DFT results

[PBEsol] Al₄Pt₃Ru (P4/mmm, No. 123): average volume per atom = 13.9 A^3/atom
[r2SCAN] RuRhNiAg (Cmm2): average volume per atom = 14.0 A^3/atom
[PBE+U] Gd₃Si₂P₄ (C2/c, No. 15): average volume per atom = 21.6 A^3/atom
[SOGGA11] NbO2 (Pa-3): average volume per atom = 10.6 A^3/atom; vs experimental value: NbO2 (I41/a): volume = 11.71 Å³/atom (diffraction)
[HSEsol] NbTiSi₂As₂ (P4mm, No. 99): average volume per atom = 15.4 A^3/atom
[CHGNet 0.3.0 (machine-learned potential)] Np (Im-3m, No. 229): average volume per atom = 17.8 A^3/atom; vs experimental value: Np (Pnma): volume = 19.22 Å³/atom (diffraction)
[r2SCAN] Ni2AgCu5 (C2/m): average volume per atom = 11.9 A^3/atom
[r2SCAN-L] PtRh₃Ca₂ (R-3m, No. 166), P = 5 GPa: average volume per atom = 17.5 A^3/atom
[HSE06] Ag₃AuSr₄ (Pmm2, No. 25): average volume per atom = 32.2 A^3/atom
[SevenNet-0 (machine-learned potential)] V4CdO10 (Amm2), -0.75% uniaxial strain along [001]: average volume per atom = 15.5 A^3/atom
[PBEsol] Pd₄HfScSi₂ (Amm2, No. 38): average volume per atom = 15.5 A^3/atom
[r2SCAN] ZrHf₂GeS₈ (Cmmm, No. 65): average volume per atom = 22.0 A^3/atom